DFT results

TaC [P3m1]
functional: PET-OMat-S (machine-learned potential)
volume: 14.2 Å³/atom
observed: TaC (Fm-3m): volume = 11.04 Å³/atom (diffraction)

NbSi2Ti [Cmmm, #65]
functional: MACE-MPA-0 (machine-learned potential)
formation energy: -0.43 eV/atom

As2In8P3Sb3 [Pm, #6]
functional: GGA-PBEsol
volume: 29.4 Å³/atom

Al3PAs2 [Imm2]
functional: DFT-LDA
remark: doubtful
mean electron effective mass: 0.34 m_e

In4S3Te3 [C2/m], -2% biaxial strain in the (100) plane
functional: r²SCAN+rVV10
volume: 27.3 Å³/atom

Al2Ga2NSb3 [P-4m2, #115]
functional: GGA-PBE
theoretical band gap: 0.00 eV

GaInO3 [Pnma, #62], in the ScGaO3 lattice
functional: GGA-PBE
theoretical smallest direct gap: 1.934 eV
observed: unstrained GaInO3 (β-Ga2O3 type, C2/m): band gap = 3.3 eV (approximate)

Hf2N8Ti3Zr3 [P2/m, #10], -3% equibiaxial strain in (001)
functional: GGA-PBEsol
volume: 10.3 Å³/atom

HfPtSe4 [P2/m, #10], uniaxial strain ∥ [001]: +1.5%, transverse dimensions constant
functional: PBE+D3(BJ)
remark: doubtful: the gap is so narrow that the bands may be crossed or inverted
theoretical band gap: 0.07 eV

F4FeNi [Cmmm, #65]
functional: optB88-vdW
largest spin moment on one atom: 3.689 μB

BiNaS2 [P4/mmm, #123], at a pressure of 3 GPa
functional: SevenNet-l3i5 (machine-learned potential)
volume: 22.2 Å³/atom

CdTe3Zn2 [P3m1, #156]
functional: HSE06@PBE
theoretical smallest direct gap: 1.704 eV